| Crystal | Symmetry | Functional | Remark | Result | measured |
|---|---|---|---|---|---|
| Fe9O10 | P-1 | r²SCAN+U | - | largest atomic moment 3.93 μB; magnetisation 0.35 T; lead of parallel spins over the best other order -45 meV per magnetic atom | Fe0.9O (alloy, Fm-3m): saturation magnetisation 0.251 T (298 K, anomalous ferromagnetic-like off-stoichiometric sputtered film, antiferromagnetic in bulk, SQUID magnetometry) |
| CoAuO2 | Pna21 | r²SCAN+U | - | largest atomic moment 2.75 μB; magnetisation 0.00 T; lead of parallel spins over the best other order -162 meV per magnetic atom | - |
| O3 Ti1 V1 | R3c | r²SCAN+U | - | largest atomic moment 1.96 μB; magnetisation 0.00 T; lead of parallel spins over the best other order -58 meV per magnetic atom | - |
| C18 Dy11 Mn12 | I-43m | DFT (r2SCAN) | 4f moments left out; the magnetic order is undecided | largest atomic moment 1.70 μB; magnetisation 0.07 T; size of the spin polarisation at Fermi level 79 %; lead of parallel spins over the best other order -38 meV per magnetic atom | - |
| O3 V1 Zr1 | R3c | r²SCAN+U | - | largest atomic moment 2.12 μB; magnetisation 0.00 T; lead of parallel spins over the best other order -51 meV per magnetic atom | - |
| Mn1 Se1 | P63mc | hybrid DFT (HSE06) | - | largest atomic moment 4.41 μB; magnetisation 0.00 T; lead of parallel spins over the best other order -75 meV per magnetic atom | - |
| Co3 Mn1 | Fm-3m | DFT (r2SCAN) | - | largest atomic moment 3.36 μB; magnetisation 2.30 T; size of the spin polarisation at Fermi level 55 %; lead of parallel spins over the best other order 200 meV per magnetic atom | Co0.75Mn0.25 (alloy, Fm-3m): ordered moment 0.6 μB (for Co, average moment), saturation moment per atom 0.5 μB (magnetisation) |
| Co3 Nb2 Sn2 | R3m | DFT (r2SCAN) | - | largest atomic moment 1.50 μB; magnetisation 0.32 T; size of the spin polarisation at Fermi level 97 %; lead of parallel spins over the best other order 12 meV per magnetic atom | - |
| Mn1 Te4 Y1 | P4/nmm | r²SCAN+rVV10 | - | largest atomic moment 4.18 μB; magnetisation 0.00 T; size of the spin polarisation at Fermi level 0.00 %; lead of parallel spins over the best other order -396 meV per magnetic atom | - |
| Co1 Cu2 Ni1 | P-6m2 | DFT (r2SCAN) | the magnetic order is undecided | largest atomic moment 1.94 μB; magnetisation 0.55 T; size of the spin polarisation at Fermi level 36 %; lead of parallel spins over the best other order 18 meV per magnetic atom | - |
| Co1 Ge1 Mn1 | Ima2 | DFT (r2SCAN) | - | largest atomic moment 3.49 μB; magnetisation 1.31 T; size of the spin polarisation at Fermi level 4 %; lead of parallel spins over the best other order 111 meV per magnetic atom | Co1 Ge1 Mn1 (TiNiSi type, Pnma): saturation moment per atom 1.29 μB; Co1 Ge1 Mn1 (hexagonal Ni2In-type, P63/mmc): ordered moment 2.4 μB (for Mn, NMR) |
| hexagonal Gd2O3 | P-3m1 | hybrid DFT (HSE06) | - | largest atomic moment 6.85 μB; magnetisation 0.00 T; lead of parallel spins over the best other order -3 meV per magnetic atom | - |
| V2GaN MAX phase | - | DFT (r2SCAN) | - | largest atomic moment 0.81 μB; magnetisation 0.00 T; size of the spin polarisation at Fermi level 0.00 %; lead of parallel spins over the best other order -10 meV per magnetic atom | - |
| Al1 Co2 Y2 | Immm | DFT (r2SCAN) | - | largest atomic moment 1.49 μB; magnetisation 0.28 T; size of the spin polarisation at Fermi level 25 %; lead of parallel spins over the best other order 8 meV per magnetic atom | - |
| Mn1 Se2 Zn1 | I-42d | DFT (r2SCAN) | - | largest atomic moment 4.25 μB; magnetisation 0.00 T; lead of parallel spins over the best other order -81 meV per magnetic atom | - |
| Co5 Pt1 | R-3m | DFT (r2SCAN) | - | largest atomic moment 2.02 μB; magnetisation 1.62 T; size of the spin polarisation at Fermi level 65 %; lead of parallel spins over the best other order 78 meV per magnetic atom | - |
| Cr1 Ir1 Mg1 S4 | Imma | DFT (r2SCAN) | - | largest atomic moment 2.77 μB; magnetisation 0.00 T; lead of parallel spins over the best other order -9 meV per magnetic atom | - |
| Cu1 Ni4 O8 | Cm | r²SCAN+U | the magnetic order is undecided | largest atomic moment 1.61 μB; magnetisation 0.09 T; lead of parallel spins over the best other order -38 meV per magnetic atom | - |
| MnIr3Al2 | P-3m1 | DFT (r2SCAN) | - | largest atomic moment 3.79 μB; magnetisation 0.00 T; size of the spin polarisation at Fermi level 0.00 %; lead of parallel spins over the best other order -34 meV per magnetic atom | - |
| LuMoO4 | C2/c | r²SCAN+U | - | largest atomic moment 0.49 μB; magnetisation 0.00 T; lead of parallel spins over the best other order -3 meV per magnetic atom | - |
| Ca1 Co2 H12 Mg3 | P-4m2 | DFT (r2SCAN) | - | largest atomic moment 0.39 μB; magnetisation 0.00 T; size of the spin polarisation at Fermi level 0.00 %; lead of parallel spins over the best other order -9 meV per magnetic atom | - |
| type-a KCuF3 | - | hybrid DFT (HSE06) | - | largest atomic moment 0.81 μB; magnetisation 0.00 T; lead of parallel spins over the best other order -28 meV per magnetic atom | ordered moment 0.54 μB (tetragonal D4h^18, for Cu, 4.2 K) |
| Fe3 O8 | R-3m | DFT (r2SCAN) | the magnetic order is undecided | largest atomic moment 3.65 μB; magnetisation 0.55 T; size of the spin polarisation at Fermi level 43 %; lead of parallel spins over the best other order -213 meV per magnetic atom | - |
| Cr3 N1 | C2221 | DFT (r2SCAN) | - | largest atomic moment 2.34 μB; magnetisation 0.00 T; size of the spin polarisation at Fermi level 0.00 %; lead of parallel spins over the best other order -254 meV per magnetic atom | - |